Calculated properties

- rhombohedral CsTaB$_{6}$O$_{12}$ (R$\bar{3}$c, rhombohedral): r2SCAN+rVV10 total magnetic moment per atom 0.00 μB per atom
- Sc2HfReC4 (R-3m): a learned potential, which relaxed it where DFT didn't MLIP-relaxed volume 11.54 Å³/atom, ML-potential formation energy at its own relaxed geometry -0.477 eV per atom, energy above hull after MLIP-only relaxation 201 meV atom⁻¹
- monoclinic Na$_{3}$Li$_{2}$IO$_{6}$ (C2/m, monoclinic): r2SCAN ion-clamped dielectric constant 2.71, frequency of the lowest-lying optical mode 165 cm⁻¹, frequency of the highest optical mode at the Γ point (LO–TO splitting included) 745 cm⁻¹, dielectric factor 1/ε∞ − 1/ε0 in the Fröhlich coupling 0.214
- triclinic (NO$_{2}$)NO$_{2}$Cl$_{2}$F$_{4}$ (P1, triclinic): r2SCAN+D4 atomic volume 16.0 Å³/atom
- B2 RbI: r2SCAN+rVV10 pressure dependence of the mean index of refraction d⟨n⟩/dP 33.07 10⁻³ per GPa, maximum stress-optic coefficient 5.73 per TPa, maximum acousto-optic figure of merit M$_{2}$ for longitudinal waves 20.8 10⁻¹⁵ s³/kg
- trigonal Al$_{5}$AsO$_{9}$ (P$\bar{3}$, trigonal): the Bethe-Salpeter equation (on r2SCAN's bands, from G0W0's gap) theoretical excitation energy of the lowest bright exciton (using the G0W0 quasiparticle gap) 6.05 eV
- monoclinic RbAlSi$_{2}$O$_{6}$ (P2$_{1}$, monoclinic): r2SCAN theoretical density 2.83 g/cm^3, energy relative to competing phases 49 meV atom⁻¹, E$_{coh}$ 6.07 eV per atom
- orthorhombic Be$_{7}$TaO$_{9}$F (P222$_{1}$, orthorhombic): r2SCAN theoretical E$_{g}$ 2.77 eV
- orthorhombic TiMo (Imma, orthorhombic): PBE atomic volume 16.1 Å³/atom
- monoclinic Cd(SCN)$_{2}$ (P2$_{1}$/c, monoclinic): r2SCAN theoretical E$_{g}$ 3.57 eV
- tetragonal ScAu$_{2}$ (I4/mmm, tetragonal), element: Au: PBEsol, harmonic single-axis r.m.s. vibration amplitude of gold at 298 K calculated with the PBEsol functional 0.085 Å
- rhombohedral SrCaNF (R3m, rhombohedral): r2SCAN+rVV10 ΔE$_{f}$ -2.20 eV per atom
- hexagonal Na$_{2}$Se$_{2}$ (P6$_{3}$/mmc, hexagonal): r2SCAN+rVV10 ΔE$_{f}$ -0.99 eV per atom [expt.: formation enthalpy = -193.9 kJ/mol for NaSe (reaction calorimetry in liquid ammonia)]
- TaVN2 (P-6): PBEsol atomic volume 10.3 Å³/atom
- rock salt CdO: r2SCAN theoretical density 8.18 g/cm^3, energy relative to competing phases -339 meV atom⁻¹, E$_{coh}$ 3.21 eV per atom [expt.: density = 8.15 g/cm³ (293 K, crystalline), cohesive energy = 147.5 kcal/mol (rock salt)]
- tetragonal Ti$_{3}$O$_{5}$F (P4/mmm, tetragonal): r2SCAN+rVV10 ΔE$_{f}$ -3.29 eV per atom
- SnSe (Pmn21): HSE06 theoretical E$_{g}$ 1.23 eV [expt.: SnSe (Pnma): band gap = 0.9 eV (indirect)]
- DyMg5CuAg3 (R3m): r2SCAN ΔE$_{f}$ -0.18 eV per atom
- monoclinic Na$_{2}$BrCl$_{5}$ (C2/m, monoclinic): HSE06, on the structure from r2SCAN+rVV10, of the electrons alone, at long wavelengths birefringence at the HSE06 level 0.816, refractive index n (HSE06) 1.793
- trigonal Na$_{2}$SO$_{3}$ (P$\bar{3}$, trigonal): HSE06 theoretical smallest direct gap 6.73 eV
- tetragonal RbBiF$_{6}$ (P4$_{2}$/m, tetragonal): r2SCAN theoretical density 4.50 g/cm^3, energy relative to competing phases 14 meV atom⁻¹, E$_{coh}$ 3.42 eV per atom
- BaPbBr2F2 (P4mm): r2SCAN total magnetic moment per atom 0.00 μB per atom
- rhombohedral AgAlS$_{2}$ (R$\bar{3}$m, rhombohedral): r2SCAN ΔE$_{f}$ -0.86 eV per atom
- orthorhombic LuBiMoO$_{6}$ (Pca2$_{1}$, orthorhombic): r2SCAN ΔE$_{f}$ -2.44 eV per atom